Calculated properties

L12 lanthanum tristannide in Pm3̄m, No. 221 by DFT-PBEsol => electron-phonon mass enhancement parameter λ 0.833, electron mean free path at 300 K 5.332 nm; vs experiment: electron–phonon coupling constant = 0.8 (by McMillan's formula, experimental value quoted from Toxen et al.)
Ba₂HFI₂ in P4̄m2, No. 115, uniaxial [110] strain of +0.8% by DFT-PBEsol => atomic volume 27.6 Å^3/atom
Mg4ZnHgO6 in C2/m by PBEsol+D3(BJ) => atomic volume 10.1 Å^3/atom
wolframite-type magnesium molybdate in P2/c, No. 13 by r2SCAN+D3(BJ) => lowest zone-center optical phonon frequency (negative if imaginary) 114.5 cm-1, average electronic part of the relative permittivity 4.510, orientationally averaged refractive index in the long-wavelength limit 2.124; vs experiment: MgMoO4 (C2/m): refractive index = 1.82 (powder, at 589 nm, least principal value, grain immersion in white light)
Pb5HgSe4Te2 in P-6m2 by DFT-PBEsol (remark: without LO-TO splitting) => maximum zone-center phonon frequency (no LO-TO splitting) 159 cm-1
AgCuZn2 in P63/mmc, on the lattice of MgCuZn2 by DFT-HSE06 => calculated E_gap 0.00 eV
BeZn3S4 in R3m, +1.6% uniaxial strain along [1-100] by DFT-PBEsol => strain energy per atom 1.440 meV/atom, uniaxial stress (tension positive) 1.612 GPa
SrMgAl4 in P6/mmm, +2% uniaxial strain along [11-20], other dimensions held by SCAN => N(E) within ~0.2 eV of EF 0.454 states/eV per atom
KCsAl₂Si₂ in P4mm, No. 99 by MACE-MPA-0 (machine-learned potential) => formation energy from the elements -0.07 eV per atom
MoAlB₄ in P6/mmm, No. 191 by DFT-r2SCAN (remark: without LO-TO splitting) => maximum zone-center phonon frequency (no LO-TO splitting) 909 cm-1
CsBe₄P₂As in P4/mmm, No. 123 by DFT-PBEsol => Hill shear modulus 40.83 GPa, Young's modulus (Voigt–Reuss–Hill average) 97.74 GPa, elastic constant C11 145.2 GPa, elastic constant C12 8.14 GPa, elastic constant C13 25.09 GPa
CdCu₂ZnO₄ in P4̄2m, No. 111 by DFT-PBEsol => calculated density 6.680 g/cc, average distance from each atom to its closest neighbor 1.983 Å, a 5.153 Å, lattice parameter c 3.454 Å, mean Cd–neighbor distance (4 nearest neighbors) 2.201 Å, mean Cu–neighbor distance (4 nearest neighbors) 1.940 Å